{"formula": "FeCoB2", "sg": "I-4m2", "xc": "PET-OMat-S (machine-learned potential)", "ΔH_f [eV/atom]": -0.37}
{"formula": "cubic perovskite SrZrO3", "case": "P = 4.5 GPa", "xc": "DFT (LDA)", "calculated bandgap energy [eV]": 3.27}
{"formula": "NbW2MoSe8", "sg": "Pmm2", "case": "(010) biaxial strain, ε = +0.75%", "xc": "r2SCAN+D3(BJ)", "mean atomic volume [Å^3/atom]": 21.1}
{"formula": "InSc2BN4", "sg": "Cm", "xc": "DFT-PBEsol", "effective mass of electrons [m0]": 0.19}
{"formula": "YSc2InN4", "sg": "P2/m", "xc": "r2SCAN+D3(BJ)", "lowest optical-branch frequency at the BZ center (negative for an imaginary mode) [cm-1]": 120.4}
{"formula": "Mn3CuAu2Sn2", "sg": "Amm2", "case": "+2% [100] uniaxial strain, lateral dimensions fixed", "xc": "DFT-PBE", "mean NN distance [angstrom]": 2.823, "smallest first-neighbour distance of gold [angstrom]": 2.821, "distance from Au to its farthest first-shell neighbor [angstrom]": 3.095}
{"formula": "β-SnS", "xc": "rev-vdW-DF2", "remark": "without LO-TO splitting", "highest optical phonon frequency at Γ [cm-1]": 233}
{"formula": "V2O5", "sg": "C2/m", "xc": "DFT (r2SCAN)", "calculated minimum direct energy gap [eV]": 1.995, "expt.": "V2O5 (Pmmn): smallest direct gap 2.3 eV (powder, diffuse reflectance)"}
{"formula": "K4ZnHgCl8", "sg": "Pm", "xc": "SevenNet-l3i5 (machine-learned potential)", "lowest optical-branch frequency at the BZ center (negative for an imaginary mode) [cm-1]": -34.32}
{"formula": "CdZnNb2S7", "sg": "C2", "xc": "DFT-PBEsol", "remark": "doubtful", "effective mass of electrons [m0]": 1.23}
{"formula": "ZrSi3CGe3", "sg": "R3m", "xc": "DFT-PBE", "ΔH_f [eV/atom]": 0.19}
{"formula": "BaNi2AsSb", "sg": "I4mm", "xc": "DFT-PBEsol", "lowest optical-branch frequency at the BZ center (negative for an imaginary mode) [cm-1]": -56.21}
{"formula": "CaCdZn", "sg": "Ima2", "case": "under biaxial strain of +3% in the (001) plane, other dimensions fixed", "xc": "PET-OMAD-S (machine-learned potential)", "total energy per atom referenced to zero strain [meV atom⁻¹]": 12.65, "average in-plane normal stress (+ tensile, − compressive) [GPa]": 2.825}
{"formula": "Zr3Ag4Ge2", "sg": "P-62m", "xc": "PET-OMat-S (machine-learned potential)", "remark": "without LO-TO splitting", "highest optical phonon frequency at Γ [cm-1]": 212}
{"formula": "RhCoPt2", "sg": "C2/m", "xc": "DFT (r2SCAN)", "N(E) within ~0.2 eV of E_F [states/eV per atom]": 0.923, "avg. Fermi velocity v_F [10⁵ m/s]": 3.950, "electron spin polarization in an energy window around E_F [%]": -33.19, "max. atomic spin moment m_s [μ_B]": 2.226}
{"formula": "Ta3Hg", "sg": "Pm-3m", "xc": "PET-OMAD-S (machine-learned potential)", "remark": "doubtful: the cell is unstable against strain in DFT", "VRH shear modulus G [GPa]": 42.38, "E_Hill [GPa]": 118.0, "C11 [GPa]": 194.7, "C12 [GPa]": 175.3, "C44 [GPa]": 99.56, "Poisson's ratio (Voigt–Reuss–Hill average)": 0.392}